[BEEF-vdW] monoclinic CuF2 [No. 14]: site-resolved spin magnetic moment of Cu = 0.64 μB [experiment: ordered moment = 0.75 μB (for Cu, at 1.9 K, by neutron diffraction, on a powder)]
[r²SCAN] Ba2CuTeO6 [No. 12]: site-resolved spin magnetic moment of Cu = 0.64 μB